First-principles data

crystal, symmetry, system, experiment, theory, remark, result
MoVS2Se2, P3m1, "Bi substituting for Mo, 1 in 4", -, LDA, -, density of states within about 0.4 eV of the Fermi level 0.598 states/eV per atom; spin polarisation near the Fermi level -7.86 %; net spin moment of the cell 1.594 μB; largest spin moment on one atom 0.399 μB
ordered InAl0.5Ga0.5O3, "R3, no. 146", -, -, SevenNet-l3i5 (machine-learned potential), -, transverse speed of sound in a polycrystal 3.510 km/s; elastic Debye temperature 521.9 K
ordered Ga0.4Al0.6As, "Cm, no. 8", "neutral arsenic-on-gallium antisite defect (site 2 of 2), 30-atom simulation cell", -, HSE06, -, calculated widest gap near the Fermi level 0.685 eV; calculated gap between filled and empty levels 0.685 eV
NbTa2CN2, "P1, no. 1", "hafnium replacing niobium, 1 in every 6 substituted", -, PBEsol, -, density of states within about 0.4 eV of the Fermi level 0.263 states/eV per atom
ordered Cd0.4Hg0.2Zn0.4Se0.8S0.2, "Cm, no. 8", -, -, PBEsol, -, mean electron mass 0.06 m_e
(0001) Ga2InAu2 surface, "P63/mmc, no. 194", d_slab = 13.2 Å, -, PET-OMAD-S (machine-learned potential), -, surface energy 0.7 J/m2
ordered GeS0.5Se0.5, "P21/m, no. 11", "2D slab, 2L", "bulk GeS0.5Se0.5 (alloy, Pnma): band gap = 1.38 eV (polarised absorption and photoreflectance)", optB88-vdW, -, calculated band gap 1.2 eV
B20 CoSi, "P213, no. 198", "neutral silicon-site vacancy, 32-site supercell, μ_Co at the Co-rich limit", -, LDA, doubtful: it includes the strain energy of another functional's geometry, defect formation energy 1.9 eV